Simulation summary

Crystal, Symmetry, System, experiment, Method, Result
Sr2CaMoO6, #59, -, Sr2CaMoO6 (P21/c): volume 13.79 Å³/atom (diffraction), DFT (r2SCAN), volume 14.2 Å³ per atom
Sr2CrNbO6, Fm-3m, "(110) surface, ending in half a plane of O over Sr2CrNbO2", -, r2SCAN+U, E − E_VBM of occupied surface states 0.51 eV; mean of the two principal surface stresses (tension positive) 0.7 N/m